Simulation summary

CaMnO3 [Pnma] by r²SCAN (remark: without scattering by spins) -> r2SCAN phonon thermal conductivity in the a direction at 300 K from Boltzmann transport theory 8.73 W/(m·K), κL along b at 300 K (r2SCAN, phonon BTE) 8.62 W/(m·K), c-axis lattice thermal conductivity at 300 K from the Boltzmann transport equation with r2SCAN 8.25 W/(m·K), isotope-pure κph at T = 300 K, averaged over directions (BTE, r2SCAN) 8.60 W/(m·K), highest principal lattice thermal conductivity (LTC) at 300 K from an r2SCAN phonon BTE calculation 8.73 W/(m·K); vs measured: thermal conductivity 3.5 W/(m K) (polycrystal, 295 K)
monoclinic Ag2CdSiTeS3 [Cm] by r²SCAN -> r2SCAN phonon thermal conductivity in the a direction at 300 K from Boltzmann transport theory 0.67 W/(m·K), κL along b at 300 K (r2SCAN, phonon BTE) 0.58 W/(m·K), c-axis lattice thermal conductivity at 300 K from the Boltzmann transport equation with r2SCAN 0.60 W/(m·K), phonon mean free path at which the normalized cumulative κL reaches 0.5 (BTE with r2SCAN, T = 300 K) 22.5 nm, isotope-pure κph at T = 300 K, averaged over directions (BTE, r2SCAN) 0.60 W/(m·K), relative weight of four-phonon processes in the scattering of heat-conducting phonons at 300 K (r2SCAN Boltzmann transport) 30.5 %
monoclinic bismuth disulfide [C2/m] by r2SCAN+D4 -> r2SCAN phonon thermal conductivity in the a direction at 300 K from Boltzmann transport theory 1.70 W/(m·K), κL along b at 300 K (r2SCAN, phonon BTE) 2.64 W/(m·K), c-axis lattice thermal conductivity at 300 K from the Boltzmann transport equation with r2SCAN 1.12 W/(m·K), relative weight of four-phonon processes in the scattering of heat-conducting phonons at 300 K (r2SCAN Boltzmann transport) 12.0 %, phonon mean free path at which the normalized cumulative κL reaches 0.5 (BTE with r2SCAN, T = 300 K) 19.4 nm, isotope-pure κph at T = 300 K, averaged over directions (BTE, r2SCAN) 1.67 W/(m·K)
cubic Bi3Al5O12 [Ia-3d] by r²SCAN -> r2SCAN phonon thermal conductivity in the a direction at 300 K from Boltzmann transport theory 2.19 W/(m·K), κL along b at 300 K (r2SCAN, phonon BTE) 2.19 W/(m·K), c-axis lattice thermal conductivity at 300 K from the Boltzmann transport equation with r2SCAN 2.19 W/(m·K), phonon mean free path at which the normalized cumulative κL reaches 0.5 (BTE with r2SCAN, T = 300 K) 12.7 nm, isotope-pure κph at T = 300 K, averaged over directions (BTE, r2SCAN) 2.20 W/(m·K), relative weight of four-phonon processes in the scattering of heat-conducting phonons at 300 K (r2SCAN Boltzmann transport) 20.3 %
monoclinic indium disilicate [C2/m] by r²SCAN -> r2SCAN phonon thermal conductivity in the a direction at 300 K from Boltzmann transport theory 9.07 W/(m·K), κL along b at 300 K (r2SCAN, phonon BTE) 7.71 W/(m·K), c-axis lattice thermal conductivity at 300 K from the Boltzmann transport equation with r2SCAN 10.57 W/(m·K), phonon mean free path at which the normalized cumulative κL reaches 0.5 (BTE with r2SCAN, T = 300 K) 56.7 nm, isotope-pure κph at T = 300 K, averaged over directions (BTE, r2SCAN) 9.21 W/(m·K), relative weight of four-phonon processes in the scattering of heat-conducting phonons at 300 K (r2SCAN Boltzmann transport) 12.7 %
rhombohedral MgCdTeS [R3m] by r2SCAN+rVV10 -> r2SCAN phonon thermal conductivity in the a direction at 300 K from Boltzmann transport theory 7.84 W/(m·K), κL along b at 300 K (r2SCAN, phonon BTE) 7.84 W/(m·K), c-axis lattice thermal conductivity at 300 K from the Boltzmann transport equation with r2SCAN 5.22 W/(m·K), phonon mean free path at which the normalized cumulative κL reaches 0.5 (BTE with r2SCAN, T = 300 K) 25.7 nm, isotope-pure κph at T = 300 K, averaged over directions (BTE, r2SCAN) 7.17 W/(m·K), relative weight of four-phonon processes in the scattering of heat-conducting phonons at 300 K (r2SCAN Boltzmann transport) 23.0 %
orthorhombic RuSi2 [Cmce] by r²SCAN -> r2SCAN phonon thermal conductivity in the a direction at 300 K from Boltzmann transport theory 21.38 W/(m·K), κL along b at 300 K (r2SCAN, phonon BTE) 19.62 W/(m·K), c-axis lattice thermal conductivity at 300 K from the Boltzmann transport equation with r2SCAN 18.79 W/(m·K), phonon mean free path at which the normalized cumulative κL reaches 0.5 (BTE with r2SCAN, T = 300 K) 65.1 nm, isotope-pure κph at T = 300 K, averaged over directions (BTE, r2SCAN) 21.02 W/(m·K), relative weight of four-phonon processes in the scattering of heat-conducting phonons at 300 K (r2SCAN Boltzmann transport) 1.7 %
orthorhombic KLuZnTe3 [Cmcm] by r2SCAN+rVV10 -> r2SCAN phonon thermal conductivity in the a direction at 300 K from Boltzmann transport theory 2.36 W/(m·K), κL along b at 300 K (r2SCAN, phonon BTE) 0.45 W/(m·K), c-axis lattice thermal conductivity at 300 K from the Boltzmann transport equation with r2SCAN 1.41 W/(m·K), phonon mean free path at which the normalized cumulative κL reaches 0.5 (BTE with r2SCAN, T = 300 K) 17.1 nm, isotope-pure κph at T = 300 K, averaged over directions (BTE, r2SCAN) 1.42 W/(m·K), relative weight of four-phonon processes in the scattering of heat-conducting phonons at 300 K (r2SCAN Boltzmann transport) 11.3 %
orthorhombic Cd2ZnSe3 [Imm2] by r2SCAN+rVV10 -> r2SCAN phonon thermal conductivity in the a direction at 300 K from Boltzmann transport theory 5.55 W/(m·K), κL along b at 300 K (r2SCAN, phonon BTE) 4.81 W/(m·K), c-axis lattice thermal conductivity at 300 K from the Boltzmann transport equation with r2SCAN 5.06 W/(m·K), phonon mean free path at which the normalized cumulative κL reaches 0.5 (BTE with r2SCAN, T = 300 K) 128.8 nm, isotope-pure κph at T = 300 K, averaged over directions (BTE, r2SCAN) 5.22 W/(m·K), relative weight of four-phonon processes in the scattering of heat-conducting phonons at 300 K (r2SCAN Boltzmann transport) 23.8 %; vs measured: Cd2ZnSe3 (alloy, P63mc): thermal conductivity 2.449 W/(m K) (295 K, photopyroelectric diffusivity and effusivity)
chalcopyrite zinc tin phosphide by r²SCAN -> r2SCAN phonon thermal conductivity in the a direction at 300 K from Boltzmann transport theory 38.09 W/(m·K), κL along b at 300 K (r2SCAN, phonon BTE) 38.09 W/(m·K), c-axis lattice thermal conductivity at 300 K from the Boltzmann transport equation with r2SCAN 39.14 W/(m·K), phonon mean free path at which the normalized cumulative κL reaches 0.5 (BTE with r2SCAN, T = 300 K) 412.4 nm, isotope-pure κph at T = 300 K, averaged over directions (BTE, r2SCAN) 43.96 W/(m·K), relative weight of four-phonon processes in the scattering of heat-conducting phonons at 300 K (r2SCAN Boltzmann transport) 14.2 %; vs measured: thermal conductivity 4.2 W/(m K) (polycrystal, 300 K, flash thermal diffusivity)
rhombohedral SrZrP2 [R-3m] by r²SCAN (remark: without scattering by electrons; metallic, and in good metals electrons carry most of the heat; the lattice part leaves out scattering by electrons, so may be too high) -> r2SCAN phonon thermal conductivity in the a direction at 300 K from Boltzmann transport theory 9.26 W/(m·K), κL along b at 300 K (r2SCAN, phonon BTE) 9.26 W/(m·K), c-axis lattice thermal conductivity at 300 K from the Boltzmann transport equation with r2SCAN 9.07 W/(m·K), isotope-pure κph at T = 300 K, averaged over directions (BTE, r2SCAN) 9.42 W/(m·K), highest principal lattice thermal conductivity (LTC) at 300 K from an r2SCAN phonon BTE calculation 9.26 W/(m·K)
monoclinic CaMgF4 [C2/c] by r²SCAN -> r2SCAN phonon thermal conductivity in the a direction at 300 K from Boltzmann transport theory 4.86 W/(m·K), κL along b at 300 K (r2SCAN, phonon BTE) 3.52 W/(m·K), c-axis lattice thermal conductivity at 300 K from the Boltzmann transport equation with r2SCAN 4.82 W/(m·K), phonon mean free path at which the normalized cumulative κL reaches 0.5 (BTE with r2SCAN, T = 300 K) 12.1 nm, isotope-pure κph at T = 300 K, averaged over directions (BTE, r2SCAN) 4.30 W/(m·K), relative weight of four-phonon processes in the scattering of heat-conducting phonons at 300 K (r2SCAN Boltzmann transport) 8.2 %
Ga2GeSe [I-42d] by r²SCAN -> r2SCAN phonon thermal conductivity in the a direction at 300 K from Boltzmann transport theory 9.93 W/(m·K), κL along b at 300 K (r2SCAN, phonon BTE) 9.93 W/(m·K), c-axis lattice thermal conductivity at 300 K from the Boltzmann transport equation with r2SCAN 9.65 W/(m·K), phonon mean free path at which the normalized cumulative κL reaches 0.5 (BTE with r2SCAN, T = 300 K) 87.7 nm, isotope-pure κph at T = 300 K, averaged over directions (BTE, r2SCAN) 10.07 W/(m·K), relative weight of four-phonon processes in the scattering of heat-conducting phonons at 300 K (r2SCAN Boltzmann transport) 10.1 %
chalcopyrite zinc silicon phosphide [I-42d] by r2SCAN+rVV10 -> r2SCAN phonon thermal conductivity in the a direction at 300 K from Boltzmann transport theory 28.83 W/(m·K), κL along b at 300 K (r2SCAN, phonon BTE) 28.83 W/(m·K), c-axis lattice thermal conductivity at 300 K from the Boltzmann transport equation with r2SCAN 28.71 W/(m·K), phonon mean free path at which the normalized cumulative κL reaches 0.5 (BTE with r2SCAN, T = 300 K) 532.3 nm, isotope-pure κph at T = 300 K, averaged over directions (BTE, r2SCAN) 29.84 W/(m·K), relative weight of four-phonon processes in the scattering of heat-conducting phonons at 300 K (r2SCAN Boltzmann transport) 5.8 %
tetragonal Ga4GeSb2Se [I-42m] by r2SCAN+rVV10 -> r2SCAN phonon thermal conductivity in the a direction at 300 K from Boltzmann transport theory 10.28 W/(m·K), κL along b at 300 K (r2SCAN, phonon BTE) 10.28 W/(m·K), c-axis lattice thermal conductivity at 300 K from the Boltzmann transport equation with r2SCAN 9.36 W/(m·K), phonon mean free path at which the normalized cumulative κL reaches 0.5 (BTE with r2SCAN, T = 300 K) 99.8 nm, isotope-pure κph at T = 300 K, averaged over directions (BTE, r2SCAN) 10.15 W/(m·K), relative weight of four-phonon processes in the scattering of heat-conducting phonons at 300 K (r2SCAN Boltzmann transport) 11.0 %
monoclinic PS2 [P21] by r2SCAN+rVV10 -> r2SCAN phonon thermal conductivity in the a direction at 300 K from Boltzmann transport theory 1.59 W/(m·K), κL along b at 300 K (r2SCAN, phonon BTE) 0.97 W/(m·K), c-axis lattice thermal conductivity at 300 K from the Boltzmann transport equation with r2SCAN 1.63 W/(m·K), phonon mean free path at which the normalized cumulative κL reaches 0.5 (BTE with r2SCAN, T = 300 K) 18.1 nm, isotope-pure κph at T = 300 K, averaged over directions (BTE, r2SCAN) 1.49 W/(m·K), relative weight of four-phonon processes in the scattering of heat-conducting phonons at 300 K (r2SCAN Boltzmann transport) 9.0 %
ZnGa4As4S [R3m] by r²SCAN -> r2SCAN phonon thermal conductivity in the a direction at 300 K from Boltzmann transport theory 22.27 W/(m·K), κL along b at 300 K (r2SCAN, phonon BTE) 22.27 W/(m·K), c-axis lattice thermal conductivity at 300 K from the Boltzmann transport equation with r2SCAN 17.09 W/(m·K), phonon mean free path at which the normalized cumulative κL reaches 0.5 (BTE with r2SCAN, T = 300 K) 199.2 nm, isotope-pure κph at T = 300 K, averaged over directions (BTE, r2SCAN) 20.94 W/(m·K), relative weight of four-phonon processes in the scattering of heat-conducting phonons at 300 K (r2SCAN Boltzmann transport) 9.1 %
monoclinic Mg2CdTe3 [Cc] by r²SCAN -> r2SCAN phonon thermal conductivity in the a direction at 300 K from Boltzmann transport theory 5.20 W/(m·K), κL along b at 300 K (r2SCAN, phonon BTE) 4.75 W/(m·K), c-axis lattice thermal conductivity at 300 K from the Boltzmann transport equation with r2SCAN 5.38 W/(m·K), phonon mean free path at which the normalized cumulative κL reaches 0.5 (BTE with r2SCAN, T = 300 K) 177.8 nm, isotope-pure κph at T = 300 K, averaged over directions (BTE, r2SCAN) 5.12 W/(m·K), relative weight of four-phonon processes in the scattering of heat-conducting phonons at 300 K (r2SCAN Boltzmann transport) 16.5 %
rhombohedral PbSb2Te4 [R-3m] by r2SCAN+rVV10 -> r2SCAN phonon thermal conductivity in the a direction at 300 K from Boltzmann transport theory 1.31 W/(m·K), κL along b at 300 K (r2SCAN, phonon BTE) 1.31 W/(m·K), c-axis lattice thermal conductivity at 300 K from the Boltzmann transport equation with r2SCAN 0.56 W/(m·K), phonon mean free path at which the normalized cumulative κL reaches 0.5 (BTE with r2SCAN, T = 300 K) 8.9 nm, isotope-pure κph at T = 300 K, averaged over directions (BTE, r2SCAN) 1.06 W/(m·K), relative weight of four-phonon processes in the scattering of heat-conducting phonons at 300 K (r2SCAN Boltzmann transport) 11.0 %
Lu2MgSe4 [Fd-3m] by r2SCAN+rVV10 -> r2SCAN phonon thermal conductivity in the a direction at 300 K from Boltzmann transport theory 5.60 W/(m·K), κL along b at 300 K (r2SCAN, phonon BTE) 5.60 W/(m·K), c-axis lattice thermal conductivity at 300 K from the Boltzmann transport equation with r2SCAN 5.60 W/(m·K), phonon mean free path at which the normalized cumulative κL reaches 0.5 (BTE with r2SCAN, T = 300 K) 144.8 nm, isotope-pure κph at T = 300 K, averaged over directions (BTE, r2SCAN) 5.67 W/(m·K), relative weight of four-phonon processes in the scattering of heat-conducting phonons at 300 K (r2SCAN Boltzmann transport) 10.0 %
pyrite-type MgSe2 by r2SCAN+rVV10 -> r2SCAN phonon thermal conductivity in the a direction at 300 K from Boltzmann transport theory 7.39 W/(m·K), κL along b at 300 K (r2SCAN, phonon BTE) 7.39 W/(m·K), c-axis lattice thermal conductivity at 300 K from the Boltzmann transport equation with r2SCAN 7.39 W/(m·K), phonon mean free path at which the normalized cumulative κL reaches 0.5 (BTE with r2SCAN, T = 300 K) 42.0 nm, isotope-pure κph at T = 300 K, averaged over directions (BTE, r2SCAN) 7.99 W/(m·K), four-phonon contribution to the total scattering rate of heat-carrying phonons at 300 K (dispersion-corrected r2SCAN) 10 %
trigonal Th2N2S [P-3m1] by r²SCAN -> r2SCAN phonon thermal conductivity in the a direction at 300 K from Boltzmann transport theory 20.27 W/(m·K), κL along b at 300 K (r2SCAN, phonon BTE) 20.27 W/(m·K), c-axis lattice thermal conductivity at 300 K from the Boltzmann transport equation with r2SCAN 10.51 W/(m·K), phonon mean free path at which the normalized cumulative κL reaches 0.5 (BTE with r2SCAN, T = 300 K) 74.6 nm, isotope-pure κph at T = 300 K, averaged over directions (BTE, r2SCAN) 17.04 W/(m·K), relative weight of four-phonon processes in the scattering of heat-conducting phonons at 300 K (r2SCAN Boltzmann transport) 4.0 %
orthorhombic Mg3HgO4 [Pmn21] by r²SCAN -> r2SCAN phonon thermal conductivity in the a direction at 300 K from Boltzmann transport theory 10.72 W/(m·K), κL along b at 300 K (r2SCAN, phonon BTE) 8.30 W/(m·K), c-axis lattice thermal conductivity at 300 K from the Boltzmann transport equation with r2SCAN 13.10 W/(m·K), phonon mean free path at which the normalized cumulative κL reaches 0.5 (BTE with r2SCAN, T = 300 K) 43.8 nm, isotope-pure κph at T = 300 K, averaged over directions (BTE, r2SCAN) 11.01 W/(m·K), relative weight of four-phonon processes in the scattering of heat-conducting phonons at 300 K (r2SCAN Boltzmann transport) 15.1 %
rhombohedral aluminum monoxycarbide [R-3m] by r²SCAN -> r2SCAN phonon thermal conductivity in the a direction at 300 K from Boltzmann transport theory 14.71 W/(m·K), κL along b at 300 K (r2SCAN, phonon BTE) 14.71 W/(m·K), c-axis lattice thermal conductivity at 300 K from the Boltzmann transport equation with r2SCAN 18.24 W/(m·K), phonon mean free path at which the normalized cumulative κL reaches 0.5 (BTE with r2SCAN, T = 300 K) 16.9 nm, isotope-pure κph at T = 300 K, averaged over directions (BTE, r2SCAN) 15.90 W/(m·K), relative weight of four-phonon processes in the scattering of heat-conducting phonons at 300 K (r2SCAN Boltzmann transport) 7.1 %
LiAlSi [F-43m] by r²SCAN -> r2SCAN phonon thermal conductivity in the a direction at 300 K from Boltzmann transport theory 21.00 W/(m·K), κL along b at 300 K (r2SCAN, phonon BTE) 21.00 W/(m·K), c-axis lattice thermal conductivity at 300 K from the Boltzmann transport equation with r2SCAN 21.00 W/(m·K), phonon mean free path at which the normalized cumulative κL reaches 0.5 (BTE with r2SCAN, T = 300 K) 37.5 nm, isotope-pure κph at T = 300 K, averaged over directions (BTE, r2SCAN) 21.60 W/(m·K), relative weight of four-phonon processes in the scattering of heat-conducting phonons at 300 K (r2SCAN Boltzmann transport) 5.2 %
orthorhombic Sc(TeO3)F [Pnna] by r²SCAN -> r2SCAN phonon thermal conductivity in the a direction at 300 K from Boltzmann transport theory 2.51 W/(m·K), κL along b at 300 K (r2SCAN, phonon BTE) 1.94 W/(m·K), c-axis lattice thermal conductivity at 300 K from the Boltzmann transport equation with r2SCAN 2.89 W/(m·K), phonon mean free path at which the normalized cumulative κL reaches 0.5 (BTE with r2SCAN, T = 300 K) 7.6 nm, isotope-pure κph at T = 300 K, averaged over directions (BTE, r2SCAN) 2.48 W/(m·K), relative weight of four-phonon processes in the scattering of heat-conducting phonons at 300 K (r2SCAN Boltzmann transport) 11.2 %
Cu2ZnSiS4 [Pmn21] by r²SCAN -> r2SCAN phonon thermal conductivity in the a direction at 300 K from Boltzmann transport theory 7.88 W/(m·K), κL along b at 300 K (r2SCAN, phonon BTE) 6.57 W/(m·K), c-axis lattice thermal conductivity at 300 K from the Boltzmann transport equation with r2SCAN 8.53 W/(m·K), phonon mean free path at which the normalized cumulative κL reaches 0.5 (BTE with r2SCAN, T = 300 K) 203.6 nm, isotope-pure κph at T = 300 K, averaged over directions (BTE, r2SCAN) 7.72 W/(m·K), relative weight of four-phonon processes in the scattering of heat-conducting phonons at 300 K (r2SCAN Boltzmann transport) 13.0 %
trigonal In4Sb2Se9 [P-3c1] by r²SCAN -> r2SCAN phonon thermal conductivity in the a direction at 300 K from Boltzmann transport theory 0.74 W/(m·K), κL along b at 300 K (r2SCAN, phonon BTE) 0.74 W/(m·K), c-axis lattice thermal conductivity at 300 K from the Boltzmann transport equation with r2SCAN 0.90 W/(m·K), phonon mean free path at which the normalized cumulative κL reaches 0.5 (BTE with r2SCAN, T = 300 K) 11.3 nm, isotope-pure κph at T = 300 K, averaged over directions (BTE, r2SCAN) 0.80 W/(m·K), relative weight of four-phonon processes in the scattering of heat-conducting phonons at 300 K (r2SCAN Boltzmann transport) 10.3 %
monoclinic Sr6Y2Al4O15 [C2] by r²SCAN -> r2SCAN phonon thermal conductivity in the a direction at 300 K from Boltzmann transport theory 1.22 W/(m·K), κL along b at 300 K (r2SCAN, phonon BTE) 1.07 W/(m·K), c-axis lattice thermal conductivity at 300 K from the Boltzmann transport equation with r2SCAN 1.14 W/(m·K), phonon mean free path at which the normalized cumulative κL reaches 0.5 (BTE with r2SCAN, T = 300 K) 4.1 nm, isotope-pure κph at T = 300 K, averaged over directions (BTE, r2SCAN) 1.15 W/(m·K), relative weight of four-phonon processes in the scattering of heat-conducting phonons at 300 K (r2SCAN Boltzmann transport) 20.7 %
monoclinic LiMn3Cl8 [C2/m] by r2SCAN+rVV10 (remark: without scattering by electrons or spins) -> r2SCAN phonon thermal conductivity in the a direction at 300 K from Boltzmann transport theory 1.93 W/(m·K), κL along b at 300 K (r2SCAN, phonon BTE) 2.27 W/(m·K), c-axis lattice thermal conductivity at 300 K from the Boltzmann transport equation with r2SCAN 1.24 W/(m·K), isotope-pure κph at T = 300 K, averaged over directions (BTE, r2SCAN) 1.67 W/(m·K), highest principal lattice thermal conductivity (LTC) at 300 K from an r2SCAN phonon BTE calculation 2.27 W/(m·K)
orthorhombic Gd2ZrO5 [Cmcm] by r²SCAN (remark: without scattering by spins) -> r2SCAN phonon thermal conductivity in the a direction at 300 K from Boltzmann transport theory 9.78 W/(m·K), κL along b at 300 K (r2SCAN, phonon BTE) 6.52 W/(m·K), c-axis lattice thermal conductivity at 300 K from the Boltzmann transport equation with r2SCAN 10.86 W/(m·K), isotope-pure κph at T = 300 K, averaged over directions (BTE, r2SCAN) 9.10 W/(m·K), highest principal lattice thermal conductivity (LTC) at 300 K from an r2SCAN phonon BTE calculation 10.86 W/(m·K)
Ba2AsCl [R-3m] by r2SCAN+rVV10 -> r2SCAN phonon thermal conductivity in the a direction at 300 K from Boltzmann transport theory 2.56 W/(m·K), κL along b at 300 K (r2SCAN, phonon BTE) 2.56 W/(m·K), c-axis lattice thermal conductivity at 300 K from the Boltzmann transport equation with r2SCAN 1.26 W/(m·K), phonon mean free path at which the normalized cumulative κL reaches 0.5 (BTE with r2SCAN, T = 300 K) 13.8 nm, isotope-pure κph at T = 300 K, averaged over directions (BTE, r2SCAN) 2.14 W/(m·K), relative weight of four-phonon processes in the scattering of heat-conducting phonons at 300 K (r2SCAN Boltzmann transport) 14.5 %